First-principles data

crystal & symmetry & system & theory & remark & formation energy [eV/atom] & experimental value \\
\hline
Sc2Ge2Se5 & P-3m1 & sheet, 1 layer & PET-MAD-S 1.6 (machine-learned potential) & doubtful: it includes the strain energy of another functional's geometry & -1.10 & - \\
intermetallic Co3Cu2 & P-3m1 & - & DFT-LDA & doubtful: it includes the strain energy of another functional's geometry & 0.04 & - \\
ordered Sc0.5Ga0.5N & Fd-3m & - & GGA-PBE & doubtful: it includes the strain energy of another functional's geometry & -0.96 & - \\
ordered HfTa0.25Nb0.75Re & P2/m & - & GGA-PBE & - & -0.30 & - \\
β-InSe & P63/mmc & - & PET-MAD-S 1.6+D3(BJ) (machine-learned potential) & - & -0.67 & InSe (R3m): formation enthalpy -118 kJ/mol (powder, 298 K, standard enthalpy from Barin's thermochemical tables) \\
InGa3AsPSb2 & Cm & - & SevenNet-0 (machine-learned potential) & - & -0.20 & - \\
intermetallic MgAg2 & Immm & - & PBE+SOC & doubtful: it includes the strain energy of another functional's geometry & -0.14 & - \\
KCdSb (potassium cadmium antimonide) & P4/nmm & - & MACE-MPA-0 (machine-learned potential) & - & -0.42 & - \\
ordered ZrMo0.5W1.5N3 & Cm & - & BLYP & doubtful: it includes the strain energy of another functional's geometry & -0.76 & - \\
2H-CuInO2 & P63/mmc & - & GGA-PBEsol & - & -1.19 & - \\
Al3As2Sb & Imm2 & - & GGA-PBE & doubtful: it includes the strain energy of another functional's geometry & -0.36 & - \\
LuSc5Ta2O14 (lutetium scandium tantalum oxide) & C2 & - & r2SCAN meta-GGA & doubtful: it includes the strain energy of another functional's geometry & -3.62 & - \\